compound	space group	system	theory	remark	result	experimental value
Cs$_2$NbSeCl$_5$	I4mm	(100) face, t$_{film}$ = 3.6 Å	DFT-HSE06	-	calculated smallest valence-to-conduction band gap at the same k-point 2.961 eV	-
Sr$_3$SeTe$_2$	Immm	(010) face, t$_{film}$ = 13.0 Å	HSEsol	-	calculated smallest valence-to-conduction band gap at the same k-point 2.562 eV	-
TiCoGe	Pnma	(100) face, t$_{film}$ = 6.1 Å	DFT-HSE06	doubtful	calculated smallest valence-to-conduction band gap at the same k-point 0.564 eV	-
Ba$_2$HgAsBi	Cmc2$_1$	(100) face, t$_{film}$ = 9.5 Å	DFT-HSE06	-	calculated smallest valence-to-conduction band gap at the same k-point 0.631 eV	-
Ba$_5$SSe$_4$	Immm	(100) face, t$_{film}$ = 9.2 Å	DFT-HSE06	-	calculated smallest valence-to-conduction band gap at the same k-point 2.826 eV	-
Bi$_2$S$_2$Se	Immm	(100) face, t$_{film}$ = 12.2 Å	DFT-HSE06	doubtful: the cells may differ in a second way, such as a distortion that only some of them made, so their differences needn't come from the stated change	calculated smallest valence-to-conduction band gap at the same k-point 1.926 eV	-
PbClI	P4/nmm	(100) face, t$_{film}$ = 9.5 Å	r2SCAN+rVV10	-	calculated smallest valence-to-conduction band gap at the same k-point 3.146 eV	-
cotunnite PbCl2	Pnma	(001) surface, 14.9 Å film	DFT-HSE06	-	calculated smallest valence-to-conduction band gap at the same k-point 3.866 eV	PbCl2 (Pnma): band gap 4.86 eV (probably a direct gap, at an unstated temperature, from optical spectra, on microcrystals embedded in NaCl)
La$_2$SnI$_2$	P$\bar{3}$m1	-	r2SCAN+D3(BJ)	-	calculated smallest valence-to-conduction band gap at the same k-point 0.551 eV	-
B2NP	Pmn21	(100) surface, 10.0 Å film	GW (G0W0@PBEsol)	-	calculated smallest valence-to-conduction band gap at the same k-point 3.019 eV	-
Al$_2$SiS	I$\bar{4}$2d	(110) face, t$_{film}$ = 3.9 Å	DFT-HSE06	-	calculated smallest valence-to-conduction band gap at the same k-point 2.155 eV	-
Sc2InAlN4	P4mm	(110) surface, 6.7 Å film	DFT-HSE06	-	calculated smallest valence-to-conduction band gap at the same k-point 2.490 eV	-
14H-lead diiodide	-	-	r2SCAN+rVV10	-	calculated smallest valence-to-conduction band gap at the same k-point 2.582 eV	PbI2 (P-3m1): band gap 2.4 eV (approximate)
NaSnF$_2$Br	P2$_1$/m	-	HSE12s	-	calculated smallest valence-to-conduction band gap at the same k-point 4.200 eV	-
CsRbIn$_2$O$_2$	Cm	-	HSE03+SOC	-	calculated smallest valence-to-conduction band gap at the same k-point 1.783 eV; directionally averaged hole effective mass (harmonic mean) 1.040 m_e	-
ScBi$_2$S$_4$Cl	C2/m	(010) face, t$_{film}$ = 9.8 Å	DFT-PBEsol	-	calculated smallest valence-to-conduction band gap at the same k-point 1.125 eV	-